With r2SCAN meta-GGA, we obtain for Y5Co2Si (I4/mcm) a V/N of 23.6 Å3/atom. Calculations on hexagonal Hf4InC2Bi (P-6m2, No. 187) with r2SCAN meta-GGA yield a V/N of 17.8 Å3/atom. With r2SCAN meta-GGA, we obtain for tetragonal Ba3Y2O5Br2 (I4/mmm, No. 139) a V/N of 21.2 Å3/atom. Calculations on monoclinic La2Au2Zn (C2/m, No. 12) with r2SCAN meta-GGA yield a V/N of 25.0 Å3/atom. As measured, CaFe3Si2O8(OH) (P21/c) has a volume of 10.42 Å³/atom (138 K, diffraction). With r2SCAN+U, we obtain for CaFe3Si2O8(OH) (P21/c) a V/N of 10.5 Å3/atom. With r2SCAN meta-GGA, we obtain for tetragonal PtAg2Au9 (P4/mmm, No. 123) a V/N of 17.3 Å3/atom. Calculations on rhombohedral ordered Na0.8Li0.2Br (R-3m, No. 166) with r2SCAN+rVV10 yield a V/N of 24.5 Å3/atom. With r2SCAN+rVV10, we obtain for rhombohedral CaMo6Te8 (R-3, No. 148) a V/N of 24.9 Å3/atom. With r2SCAN+rVV10, we obtain for cubic Sr6Sn2NF (Fm-3m, No. 225) a V/N of 28.0 Å3/atom. With r2SCAN+rVV10, we obtain for trigonal TlSmGeBr6 (P312, No. 149) a V/N of 35.2 Å3/atom. With r2SCAN meta-GGA, we obtain for tetragonal RhPd3Pt4 (I4/mmm, No. 139) a V/N of 15.0 Å3/atom. With r2SCAN meta-GGA, we obtain for tetragonal Co3NiPt12 (P4/mmm, No. 123) a V/N of 14.4 Å3/atom. With r2SCAN meta-GGA, we obtain for ZnGa (C2/m) a V/N of 16.3 Å3/atom. With r2SCAN meta-GGA, we obtain for orthorhombic KAlH3 (Imm2, No. 44) a V/N of 18.2 Å3/atom. Calculations on tetragonal Zr2Co2Pt (P4/mbm, No. 127) with r2SCAN meta-GGA yield a V/N of 15.8 Å3/atom. With r2SCAN meta-GGA, we obtain for monoclinic Co5Pt2 (C2/m, No. 12) a V/N of 12.3 Å3/atom. With r2SCAN meta-GGA, we obtain for Ce6CdSi2S14 (P3) a V/N of 23.1 Å3/atom. With r2SCAN meta-GGA, we obtain for orthorhombic Rb3PaO4 (Cmmm, No. 65) a V/N of 20.4 Å3/atom. When Ir2Ga9 (Pc) is measured, the volume is 16.48 Å³/atom (diffraction). Calculations on monoclinic Ir2Ga9 (Pc, No. 7) with r2SCAN meta-GGA yield a V/N of 16.4 Å3/atom. With r2SCAN meta-GGA, we obtain for tetragonal Pd4Au5Zn (P4/mmm, No. 123) a V/N of 16.0 Å3/atom. With r2SCAN+rVV10, we obtain for monoclinic Rb3PmSb2Te6 (C2/m, No. 12) a V/N of 37.5 Å3/atom. Calculations on hexagonal Sr6RhGa2 (P-62m, No. 189) with r2SCAN meta-GGA yield a V/N of 34.1 Å3/atom. With r2SCAN meta-GGA, we obtain for orthorhombic YSn3 (Cmcm, No. 63) a V/N of 26.8 Å3/atom. With r2SCAN meta-GGA, we obtain for tetragonal Fe5Co4 (I4/mmm, No. 139) a V/N of 11.4 Å3/atom.